TiPtSe<sub>2</sub>Te<sub>2</sub> (space group P3m1) was studied in r2SCAN+D3(BJ), where its lattice constant a equals 3.780 Å, its lattice constant c equals 11.92 Å, its density equals 7.386 g/cm³, its mean distance to the nearest neighbour equals 2.608 Å, its shortest distance from Ti to its first shell of neighbours equals 2.562 Å and its longest distance from Ti to its first shell of neighbours equals 2.803 Å.
CdHgZnTe<sub>3</sub> (space group I4mm) (under 1 GPa pressure) was studied in vdW-DF3-opt2, where its theoretical band gap equals 0.00 eV.
D1a MoNi<sub>4</sub> was studied in r2SCAN meta-GGA, where its volume equals 11.3 Å³/atom. As measured, it has a volume of 11.66 Å³/atom (diffraction).
In<sub>2</sub>Ga<sub>3</sub>AlAs<sub>6</sub> (space group P1) was studied in DFT (PBEsol), where its energy relative to the C222 order equals -1.303 meV/atom.
Co6Fe3Al2In (space group Immm) (-0.75% uniaxial strain along [100]) was studied in r2SCAN meta-GGA, where its density of states within about 0.4 eV of the Fermi level equals 0.483 states/eV per atom, its spin polarisation near the Fermi level equals -23.85 %, its largest spin moment on one atom equals 2.993 μB, its energy relative to the unstrained cell equals 0.515 meV/atom and its uniaxial stress, positive in tension equals -2.018 GPa.
Within r2SCAN meta-GGA, La<sub>4</sub>Cu<sub>4</sub>O<sub>4</sub>SSe<sub>3</sub> (space group P4mm) is found to have a mean electron mass of 0.57 m_e.
RuCo2Si4 (space group R-3m) was studied in GFN1-xTB (tight binding) (remark: without LO-TO splitting), where its top optical phonon equals 409 cm-1.
Within optB88-vdW, MgHg<sub>2</sub>Te<sub>3</sub> (space group P-3m1) is found to have a theoretical band gap of 0.00 eV.
6H-zinc sulphide (space group P6<sub>3</sub>mc) (uniaxially strained by +1.5% along [11-20]) was studied in HSE06 hybrid DFT, where its lattice constant a equals 3.828 Å, its lattice constant c equals 18.73 Å, its density equals 4.042 g/cm³, its mean distance to the nearest neighbour equals 2.347 Å, its shortest distance from S to its first shell of neighbours equals 2.347 Å and its longest distance from S to its first shell of neighbours equals 2.356 Å. In experiments on unstrained ZnS (6H, P63mc), a = 3.82, c = 18.71 Å and the density is 4.099 g/cm³.
UPt<sub>2</sub>P<sub>2</sub> (space group P4/nmm) was studied in HSE06 hybrid DFT, where its energy of formation equals -1.01 eV/atom.
Sr<sub>8</sub>Sn<sub>3</sub>GeP<sub>8</sub> (space group P1) was studied in vdW-DF (remark: doubtful: it includes the strain energy of another functional's geometry), where its energy of formation equals -0.92 eV/atom.
Within PBEsol+DMFT, CdMn<sub>3</sub>Se<sub>2</sub>Te<sub>2</sub> (space group R3m) (at the lattice parameters of CdZn<sub>3</sub>Se<sub>2</sub>Te<sub>2</sub>) is found to have a largest lasting moment of a d shell in the paramagnet of 4.801 μB and a largest instantaneous moment of a d shell of 4.822 μB.
Na<sub>2</sub>MgCl<sub>2</sub>Br<sub>2</sub> (space group Cmmm) was studied in r2SCAN meta-GGA (remark: without LO-TO splitting), where its top optical phonon equals 284 cm-1.
indium(I) bromide (InBr) (space group Cmcm) ((010) in-plane biaxial strain of -3%) was studied in AM05 (remark: without LO-TO splitting), where its top optical phonon equals 86 cm-1.
CsRbCa2P2 (space group P4mm) was studied in vdW-DF3-opt1, where its hole mass (harmonic mean over directions) equals 0.867 m_e.
MnPd<sub>2</sub>Al (space group I4/mmm) (at the lattice parameters of MnPd<sub>2</sub>Ga) was studied in v2-sregTM, where its density of states within about 0.2 eV of the Fermi level equals 0.310 states/eV per atom, its mean Fermi velocity equals 5.848 10⁵ m/s, its spin polarisation near the Fermi level equals -10.06 % and its largest spin moment on one atom equals 3.721 μB. Experimentally, unstrained MnPd2Al (cubic, Pm-3m) has an ordered moment of 4.4 μB (for Mn, 4.2 K).
C<sub>31</sub>H<sub>19</sub>N<sub>3</sub> (space group Cc) was studied in rVV10, where its mean electron mass equals 5.91 m_e.
MgMnIrPt (space group F-43m) was studied in PBEsol+DMFT (remark: not the ground state), where its largest lasting moment of a d shell in the paramagnet equals 3.866 μB and its largest instantaneous moment of a d shell equals 3.979 μB.
Within r2SCAN meta-GGA, Ni<sub>8</sub>Al (space group I4/mmm) (at the lattice parameters of Cr<sub>8</sub>Al) is found to have a density of states within about 0.2 eV of the Fermi level of 1.211 states/eV per atom, a spin polarisation near the Fermi level of -63.47 % and a largest spin moment on one atom of 0.575 μB.
Within AM05, Cu2GaMnSe4 (space group I-42m) (remark: doubtful: it includes the strain energy of another functional's geometry) is found to have an energy of formation of -0.34 eV/atom.
Within WC, MgCdSe2 (space group Amm2) is found to have a theoretical band gap of 1.34 eV.
WMoC (space group Pca2<sub>1</sub>) was studied in MACE-MPA-0 (machine-learned potential), where its volume equals 12.6 Å³/atom.
Within MS-B86bl, Al<sub>9</sub>Ga<sub>3</sub>N<sub>2</sub> (space group P-3m1) (remark: doubtful: it includes the strain energy of another functional's geometry) is found to have an energy of formation of -0.03 eV/atom.
Within WC, SrTaNO<sub>2</sub> (space group Pmc2<sub>1</sub>) (uniaxial [010] strain of +2%, laterally clamped) is found to have a hole mass (harmonic mean over directions) of 0.714 m_e.
Ti<sub>3</sub>CrAl<sub>2</sub>C<sub>2</sub> (space group P3m1) was studied in vdW-DF (remark: doubtful: the average over energy may be far from the value at the Fermi level itself, and can even change the other way), where its density of states within about 0.2 eV of the Fermi level equals 0.454 states/eV per atom.
Li<sub>2</sub>PbCrO<sub>4</sub> (space group I-42m) was studied in LC-ωPBE, where its theoretical band gap equals 7.19 eV.
Within DFT (PBEsol), TiNiCo6 (space group P4/mmm) (P4/mmm order with 67% unlike pairs) is found to have a density of 8.835 g/cm³ and a mean distance to the nearest neighbour of 2.427 Å.
double perovskite Ca<sub>2</sub>LaNbO<sub>6</sub> (uniaxially strained by -0.5% along [001]) was studied in r2SCAN meta-GGA, where its volume equals 13.9 Å³/atom.
chalcopyrite silver indium diselenide (space group I-42d) ((110) in-plane biaxial strain of +1%) was studied in r2SCAN meta-GGA, where its theoretical band gap equals 0.37 eV. Experiment gives unstrained AgInSe2 (I-42d) a band gap of 1.18 eV.
Within optB88-vdW, LuNiPb (space group P6<sub>3</sub>mc) (under 4 GPa pressure) is found to have a theoretical band gap of 0.00 eV.
magnesium tetraboride (MgB<sub>4</sub>) (space group Pnma) ((001) in-plane biaxial strain of +1.2%) was studied in HSE06 hybrid DFT, where its theoretical band gap equals 0.63 eV.
Pd2NiSn4 (space group R-3m) was studied in HSEsol, where its density of states within about 0.2 eV of the Fermi level equals 0.294 states/eV per atom.